With GGA-PBEsol, we obtain for the Co-Al compound Co7Al6 [I4/mmm] a modulus of rigidity (G) of 122 GPa and an E of 304 GPa.

Calculations on ZrTi2Fe2Rh3Sn3 [P3m1] with r²SCAN yield a modulus of rigidity (G) of 70 GPa and an E of 183 GPa.

With r²SCAN, we obtain for bismuth titanium nitride (BiTi11N11) [P4/nmm] a modulus of rigidity (G) of 101 GPa and an E of 244 GPa.

Calculations on thallium tin sulfide (Tl4SnS4) [C2/m] with r2SCAN+rVV10 yield a modulus of rigidity (G) of 14.3 GPa and an E of 36.9 GPa.

Calculations on tin telluride (SnTe) [R-3m] with r2SCAN+rVV10 yield a modulus of rigidity (G) of 17 GPa and an E of 41 GPa. When SnTe (Fm-3m) is measured, the shear modulus is 20.8 GPa (isotropic average of measured elastic constants) and the Young's modulus is 51.2 GPa (ultrasonic pulse echo).

Calculations on TeO2 [I-42d] with r2SCAN+D4 yield a modulus of rigidity (G) of 35 GPa and an E of 87 GPa. Measurements on TeO2 (amorphous) find a Young's modulus of 50.7 GPa (298 K, ultrasonic). Measurements on TeO2 (tetragonal, P41212) find a shear modulus of 20.15 GPa (298 K, Hill average from single-crystal constants, ultrasonic pulse).

Calculations on NaSiBO4 [P63] with r²SCAN yield a modulus of rigidity (G) of 75 GPa and an E of 177 GPa.

Calculations on AgCu2AsS4 [I-42m] with r2SCAN+rVV10 yield a modulus of rigidity (G) of 23 GPa and an E of 63 GPa.

Calculations on Cr2(CN2)3 [R-3c] with r²SCAN yield a modulus of rigidity (G) of 48 GPa and an E of 125 GPa.

With r2SCAN+U+rVV10, we obtain for Ba4ZnScOsMoO12 [P4/mmm] a modulus of rigidity (G) of 88 GPa and an E of 222 GPa.

Calculations on lutetium iron cobalt carbide (Lu3FeCo2C3) [P42/mmc] with r²SCAN yield a modulus of rigidity (G) of 73 GPa and an E of 187 GPa.

With GGA-PBEsol, we obtain for ordered NiSb0.25As0.75 [P-3m1] a modulus of rigidity (G) of 48 GPa and an E of 130 GPa.

With r2SCAN+U, we obtain for vanadium oxide (VO2) [C2/c] a modulus of rigidity (G) of 58 GPa and an E of 147 GPa.

With r²SCAN, we obtain for the Zr-Co-Rh compound ZrCoRh2 [Cmcm] a modulus of rigidity (G) of 51 GPa and an E of 141 GPa.

Calculations on iron gallium oxide (Fe4Ga2O9) [C2/m] with r2SCAN+U yield a modulus of rigidity (G) of 68 GPa and an E of 181 GPa.

With r²SCAN, we obtain for the La-Pd compound LaPd5 [P6/mmm] a modulus of rigidity (G) of 46 GPa and an E of 125 GPa.

With r²SCAN, we obtain for tantalum rhenium boride (TaReB) [P-62m] a modulus of rigidity (G) of 205 GPa and an E of 509 GPa.

Calculations on molybdenum oxide (MoO) [Pm-3m] with r²SCAN yield a modulus of rigidity (G) of 102 GPa and an E of 272 GPa.

Calculations on barium copper zinc germanide (BaCuZnGe2) [I-4m2] with r2SCAN+rVV10 yield a modulus of rigidity (G) of 43 GPa and an E of 107 GPa.

With r2SCAN+U, we obtain for iron oxide (FeO) [C2/c] a modulus of rigidity (G) of 52 GPa and an E of 139 GPa. Measurements on FeO (cubic, Fm-3m) find a shear modulus of 46.8 GPa (single crystal, isotropic average, zero-pressure intercept of linear fit below 4.7 GPa, GHz ultrasonic interferometry).

With r²SCAN, we obtain for zirconium niobium oxide (ZrNbO4) [P-421m] a modulus of rigidity (G) of 94 GPa and an E of 248 GPa.

Calculations on CaZr2CN2 [P-3m1] with r²SCAN yield a modulus of rigidity (G) of 145 GPa and an E of 347 GPa.

With r2SCAN+U, we obtain for magnesium titanium vanadium oxide (MgTi4V7O16) [R-3m] a modulus of rigidity (G) of 71 GPa and an E of 187 GPa.

Calculations on GdLuY2RuBr5 [P1] with r²SCAN yield a modulus of rigidity (G) of 13 GPa and an E of 32 GPa.

With r2SCAN+U, we obtain for manganese iron oxide (Mn3Fe9O16) [P-4m2] a modulus of rigidity (G) of 64 GPa and an E of 171 GPa.

With r2SCAN+U, we obtain for barium zirconium molybdenum oxide (Ba2ZrMoO6) [Cm] a modulus of rigidity (G) of 98 GPa and an E of 245 GPa.

With r²SCAN, we obtain for vanadium palladium germanide (VPdGe) [Pnma] a modulus of rigidity (G) of 68 GPa and an E of 176 GPa.

With r²SCAN, we obtain for tantalum nickel boride (TaNiB) [Pnma] a modulus of rigidity (G) of 186 GPa and an E of 461 GPa.

Calculations on CsCe(BO3)(CO3) [Cc] with r2SCAN+rVV10 yield a modulus of rigidity (G) of 27 GPa and an E of 70 GPa.

Calculations on ZrTiAs2 [P63mc] with r²SCAN yield a modulus of rigidity (G) of 75 GPa and an E of 188 GPa.

Calculations on rhenium silicide (Re2Si) [Cmcm] with r²SCAN yield a modulus of rigidity (G) of 135 GPa and an E of 357 GPa.

Calculations on sodium yttrium iridium hydride (NaYIrH6) [F-43m] with r²SCAN yield a modulus of rigidity (G) of 35 GPa and an E of 89 GPa.